DFT results

Q: What does r2SCAN give for w-BeO:Mg with Mg at 50% of cation sites (stress-free, one quasi-random Be24Mg24O48 cell) (remark: the same calculation in HSE06 missed its lab check)?
A: The theoretical E_g (counting any defect levels) is 5.2 eV.

Task: estimate the HSE06 on r²SCAN+rVV10 geometries result for tungsten- and nitrogen-doped TiO2 of the α-PbO2 type (1 W in place of titanium and 2 N in place of oxygen in 8 formula units) (lowest arrangement found, stress-free, space group C2) (remark: not checked against measurements; the α-PbO2-type cell's phonons weren't tested).
Answer: theoretical E_g 3.3 eV

Q: What does DD-PBE0 on r²SCAN+rVV10 geometries give for AlGdO3 perovskite (remark: 4f levels left out)?
A: The theoretical E_g is 7.5 eV.
Experimentally, it has an optical gap of 7.08 eV (host exciton energy).

Q: What does HSE06 on r²SCAN+rVV10 geometries give for the polar orthorhombic Pca21 phase of ZrO2 in which yttrium replaces 12.5% of the cations, filling consecutive cation planes normal to c one at a time, and 3.12% of the oxygen atoms are removed for charge balance (stress-free, Zr28Y4O62 cell) (remark: not checked against measurements; the polar phase is strongly distorted)?
A: The theoretical E_g (counting any defect levels) is 5.2 eV.

Task: estimate the LDA result for perovskite SrTiO3 with 1 Mg and 2 Ta both substituting for Ti per 8 formula units (lowest arrangement found, stress-free, space group P4) (remark: not checked against measurements).
Answer: theoretical E_g 2.0 eV

Q: What does HSE06 on r²SCAN+rVV10 geometries give for Sc-doped layered hexagonal GaN (4.17% of cation sites, layers held flat) (stress-free, one quasi-random Ga46Sc2N48 cell) (remark: this method missed its lab check)?
A: The theoretical E_g (counting any defect levels) is 2.8 eV.

Task: estimate the r²SCAN+rVV10 result for polar orthorhombic (Pca21) ZrO2 with Mg on 6.25% of the cation sites and compensating vacancies on 3.12% of the O sites (stress-free, one quasi-random Zr30Mg2O62 cell) (remark: not checked against measurements).
Answer: theoretical E_g (counting any defect levels) 4.2 eV

Task: estimate the LDA result for t-phase HfO2 (P42/nmc) with 18.8% Sc (cation-site basis) and 4.69% compensating O vacancies (O-site basis) (stress-free, one quasi-random Hf26Sc6O61 cell) (remark: not checked against measurements; the tetragonal cell is distorted, and is tetragonal only on average; nearer to cubic than to tetragonal).
Answer: theoretical E_g (counting any defect levels) 4.1 eV

Q: What does HSE06 on r²SCAN+rVV10 geometries give for wurtzite-structure GaN containing 25 at.% calcium and 25 at.% hafnium relative to total cations (stress-free, one quasi-random Ga24Ca12Hf12N48 cell, uniform polarization reversal through the layered hexagonal structure)?
A: The theoretical E_g (at the transition state) is 2.3 eV.

Q: What does HSE06 on r²SCAN+rVV10 geometries give for Sc-doped m-ZrO2 (P21/c), 6.25 cat% Sc, with 1.56% compensating O vacancies (clamped to the polar phase's (111) plane at -1% biaxial strain, in its own lowest orientation, one quasi-random Zr30Sc2O63 cell) (remark: not checked against measurements; the monoclinic phase is strongly distorted)?
A: The theoretical E_g (counting any defect levels) is 5.2 eV.

Q: What does r²SCAN+rVV10 give for the 180° ferroelectric domain wall parallel to (010) in the polar orthorhombic (Pca2_1) phase of Hf0.5Zr0.5O2 (with the tetragonal pattern reversed and the polar layers in register, which is locally Pbca, cations ordered in planes that alternate along c, at +2% biaxial strain across the polar axis) (remark: not checked against measurements)?
A: The theoretical E_g (of a single domain, on the supercell's k-mesh) is 4.5 eV, the theoretical E_g (with the walls, on the supercell's k-mesh) is 4.4 eV, the ΔE_VBM relative to a single domain is -0.01 eV and the E_c − E_c(single domain) is -0.09 eV.

Q: What does HSE06 give for monoclinic (P21/c) ZrO2 with N on 3.12% of the anion sites and F on 3.12% of the anion sites (stress-free, Zr32O60N2F2 cell) (remark: not checked against measurements)?
A: The theoretical E_g (counting any defect levels) is 5.0 eV.